optPBE-vdW gives InAl3PSb3 (R3m) (-3% uniaxial strain along [11-20]) a mean atomic volume of 29.0 Å³ per atom. PBEsol predicts that monoclinic K2Ag2ThS4 (C2/m) (remark: doubtful) has a hole effective mass (harmonic mean over directions) of 0.802 mₑ. r2SCAN predicts that rhombohedral SrCaO2 (R-3m) (remark: without LO-TO splitting) has an ω_max(Γ) of 457 1/cm. PET-OMat-S (machine-learned potential) gives TaNb3Rh4In2 (Amm2) a Voigt–Reuss–Hill shear modulus of 33.31 GPa, a polycrystalline Young's modulus (Hill) of 92.69 GPa, a frequency of the highest optical mode at Γ in the computed cell of 234.2 1/cm, a mixing energy relative to Ta2Rh2In and Nb2Rh2In in the I4/mmm structure of -1.013 meV per atom, a Poisson's ratio νH in the Hill approximation of 0.391 and an aggregate compressional wave velocity VP of 4.192 km s⁻¹. AM05 predicts that CrAu5 (Pmmm) has a calculated band-gap energy of 0.00 eV. AM05 predicts that C49-titanium disilicide has a mean atomic volume of 13.9 Å³ per atom. As measured, TiSi2 (Fddd) has a volume of 14.14 Å³/atom (diffraction). TPSS gives Pd2AlIn3 (Pn-3m) (remark: doubtful: it includes the strain energy of another functional's geometry) a formation energy from the elements of -0.33 eV/atom. HSE06 gives HgZnSe2 (P-4m2) (at 1.5 GPa) a calculated lowest direct bandgap of 0.959 eV. r2SCAN gives RbLi2AsBr6 (R-3) an electron effective mass of 1.00 mₑ. MACE-MPA-0 (machine-learned potential) predicts that monoclinic RbCu2AgTeSe (Cm) has a formation energy from the elements of -0.37 eV/atom. SCAN+rVV10 gives rhombohedral carbon (C) (R-3m) (+3.6% uniaxial strain along [0001]) a mean atomic volume of 9.2 Å³ per atom. Measurements on unstrained C (Fd-3m) find a volume of 5.67 Å³/atom (313 K, diffraction). r²SCAN+D4 gives orthorhombic Ga2BiPO8 (Cmmm) (remark: doubtful: the gap is so narrow that the bands may be inverted) an electron effective mass of 0.19 mₑ. LDA gives orthorhombic IrGa2 (Immm) a formation energy from the elements of -0.34 eV/atom. r2SCAN predicts that cubic BaSrZnMoO6 (F-43m) has an electron effective mass of 1.57 mₑ. r²SCAN+D3(BJ)-ATM gives cubic K2RbIrH6 (Fm-3m) a frequency of the highest optical mode at Γ in the computed cell of 2168 1/cm. PBEsol predicts that Sc2Co3Ga (R-3m) (-0.5% uniaxial strain along [1-100]) has a lowest zone-center optical phonon frequency (negative if imaginary) of 96.32 1/cm. DSH predicts that monoclinic LiAg2La3O6 (C2/m) has a calculated lowest direct bandgap of 5.416 eV. PBEsol predicts that hexagonal PtIr2Cu3 (P-6m2) (remark: without LO-TO splitting) has an ω_max(Γ) of 242 1/cm. WC predicts that tetragonal CdZnTe2 (P-4m2) (remark: doubtful: it includes the strain energy of another functional's geometry) has a formation energy from the elements of -0.37 eV/atom. mTASK gives rhombohedral Be2Mg2Se3Te (R3m) (+1% uniaxial strain along [1-100]) a calculated lowest direct bandgap of 3.230 eV. HSE06 gives rhombohedral ZnIn4P4Se (R3m) (remark: without LO-TO splitting) an ω_max(Γ) of 355 1/cm. PBEsol gives tetragonal NaHgSbS4 (I-4) a mean atomic volume of 28.8 Å³ per atom. r2SCAN gives Ni3PtAu4 (R-3m) a formation energy from the elements of 0.15 eV/atom. PBEsol predicts that tetragonal NbMoPd (P4/nmm) has a formation energy from the elements of -0.20 eV/atom. PBEsol gives rhombohedral HgZn4Se2Te3 (R3m) (-1.2% uniaxial strain along [11-20]) a mean atomic volume of 26.8 Å³ per atom. OFR2 predicts that tetragonal AlB2N3 (P-4m2) (+1% biaxial strain in the (001) plane) has a strain energy of 2.563 meV per atom and an average of the two in-plane principal stresses (tension taken as positive) of 5.904 GPa. LDA gives rhombohedral In4PBiSb2 (R3m) a calculated band-gap energy of 0.00 eV. LDA gives rutile germania (+2% uniaxial strain along [110], other dimensions held) a lowest zone-center optical phonon frequency (negative if imaginary) of 158.3 1/cm, a one-third of the trace of the high-frequency dielectric tensor of 4.398 and an orientationally averaged refractive index in the long-wavelength limit of 2.097. Experimentally, unstrained GeO2 (P42/mnm) has an electronic permittivity of 4.4 (along c). Experimentally, unstrained GeO2 (crystalline, 6-coordinated Ge, P42/mnm) has a refractive index of 2.016 (at 589 nm, mean over crystal directions if anisotropic). PBEsol gives orthorhombic Pb2HfSnO6 (Imm2) a calculated band-gap energy of 1.51 eV. DD-RSH-CAM predicts that BeO (F-43m) (+2% biaxial strain in the (110) plane) has a calculated band-gap energy of 10.69 eV. When unstrained BeO (P63mc) is measured, the band gap is 10.59 eV (ground-state structure, not zinc-blende; at Γ). PBEsol gives ZnY3C (Pm-3m) (remark: doubtful: the average over energy may be far from the value at the Fermi level itself, and can even change the other way) a density of states N(E) averaged over approximately EF ± 0.2 eV of 1.338 states/eV per atom. HISS predicts that rhombohedral CsSbBr6 (R-3) has a calculated lowest direct bandgap of 2.833 eV.